DFT results

* BaGdCl5 [C2/c]: PBE+U lattice constant a 5.554 Å, lattice constant b 19.49 Å, lattice constant c 6.934 Å, β of the conventional cell 93.50 °
* hexagonal MnPtGa, spin-paired calculation: DFT-PBE lattice constant a 4.325 Å, lattice constant c 5.190 Å, density 12.63 g/cm³, mean distance to the nearest neighbour 2.530 Å [lab value: MnPtGa (P63/mmc): a = 4.334, c = 5.583 Å (single crystal, 300 K, single-crystal X-ray diffraction)]
* Ti₂Ir₃Pt₃B₂ [P4mm], at 12 GPa: DFT-PBE lattice constant a 3.863 Å, lattice constant c 9.283 Å, density 15.34 g/cm³, mean distance to the nearest neighbour 2.165 Å, shortest distance from Ir to its first shell of neighbours 1.941 Å, longest distance from Ir to its first shell of neighbours 2.085 Å
* GaAl₂P₃ [P3m1], (0001) plane strained biaxially by -0.8%: DFT (LDA) lattice constant a 3.802 Å, lattice constant c 9.429 Å, density 3.047 g/cm³, mean distance to the nearest neighbour 2.335 Å, shortest distance from Al to its first shell of neighbours 2.336 Å, longest distance from Al to its first shell of neighbours 2.353 Å